Calculated properties

compound  symmetry  case  method  remark  result  experiment
hexagonal LiRh6SiB3  No. 187  -  r²SCAN  -  volume 11 Å^3/atom  -
monoclinic LiCaFeAs2  No. 14  -  r²SCAN, averaged at 300 K  -  ⟨m_h*⟩ 0.65 m0  -
monoclinic Ba6P2NCl3  No. 12  -  r²SCAN  -  calculated energy band gap 1.3 eV  -
hexagonal Ti8Nb2Al2Sn3  No. 187  -  r²SCAN  -  volume 18 Å^3/atom  -
Zr5Ir3N  I4/mcm  -  r²SCAN  -  magnetic moment 0.0 μ_B/atom  -
zircon-type ScPO4  I41/amd  -  HSE  -  ΔE_f -3.1 eV/atom  -
orthorhombic V2O5  No. 44  -  r²SCAN  -  optical dielectric constant 5.69; min. optical phonon freq. 39 cm⁻¹; maximum zone-center phonon frequency with LO-TO splitting 1060 cm⁻¹; maximum principal refractive index n_max 2.53; maximum principal value of the vanadium Born effective charge tensor 8.29 e  V2O5 (Pmmn): electronic permittivity = 4
zircon-type TbAsO4  -  -  r²SCAN  4f moments left out  magnetic moment 0.0 μ_B/atom  -
BaAgP  P63/mmc  -  HSE  -  calculated energy band gap 0.8 eV  -
monoclinic KNO  No. 11  -  r²SCAN  -  magnetic moment 0.0 μ_B/atom  -
Sc2Ir5SiB2  P4/mbm  -  r²SCAN  -  highest zone-centre vibrational wavenumber excluding the longitudinal-optical (LO) shift 569 cm⁻¹; min. optical phonon freq. 82 cm⁻¹; frequency ω for in-phase motion of scandium and its periodic copies 239 cm⁻¹  -
theta-Al2O3  No. 12  -  HSE  -  ΔE_f -3.1 eV/atom  Al2O3 (α, R-3c): formation enthalpy = -400.4 kcal/mol, or -3.473 eV/atom (298.16 K)
tetragonal Ba2PtH4  No. 139  -  r²SCAN  -  volume 19 Å^3/atom  -
monoclinic Ba2PbO3  No. 8  -  HSE  -  calculated energy band gap 3.4 eV  -
tetragonal K4Cu11Se13  No. 121  -  r²SCAN+rVV10  -  ΔE_f -0.4 eV/atom  -
orthorhombic Ba2TiSnO6  No. 38  wavelength: 800  at 800 nm, r²SCAN carried to HSE06's gap by Miller's rule  -  maximum phase-matched d_eff at 800 nm 0.00 pm/V; nonlinear optical figure of merit d²/n³ for phase matching at 800 nm 0.00 pm²/V²; powder-averaged SHG coefficient at 800 nm 4.69 pm/V; maximum SHG coefficient d for parallel pump and harmonic polarizations at 800 nm 7.15 pm/V  -
rutile CrO2  -  -  r²SCAN+U  -  ρ 4.90 g/cm^3; E_hull (compound itself excluded from the hull) -26 meV per atom; density of states at the Fermi level 0.14 per eV per atom  density = 4.8 g/cm³ (powder)
orthorhombic BiScO3  No. 62  -  HSE  -  calculated E_g^dir 4.05 eV  -
vacancy-ordered double perovskite K2TiCl6  -  -  DD-r²SCANH  -  calculated energy band gap 4.8 eV  -
monoclinic K2Na(BF4)3  No. 4  -  r²SCAN+rVV10  -  magnetic moment 0.0 μ_B/atom  -
monoclinic Rb2ScInO4  No. 10  carriers: electrons  PBEsol, with the gap widened to HSE06's  -  ion-clamped dielectric constant (E_g increased to the HSE06 value) 3.6; ε_static (E_g widened to the HSE06 value) 17.1  -
hexagonal LiBeSb  No. 186  -  r²SCAN  -  ρ 4.50 g/cm^3; E_hull (compound itself excluded from the hull) 15 meV per atom; E_coh per atom 2.97 eV/atom  -
rhombohedral AgBiTe2  No. 166  -  r²SCAN+rVV10  -  volume 29 Å^3/atom  AgBiTe2 (P-3m1): volume = 29.89 Å³/atom (diffraction)
monoclinic Li2MnO2F  No. 12  -  r²SCAN+U  -  maximum magnetic moment on an individual atom 3.30 Bohr magnetons; spontaneous magnetization 0.00 T; energy advantage of parallel spin alignment over the best alternative arrangement -60 meV per magnetic atom  -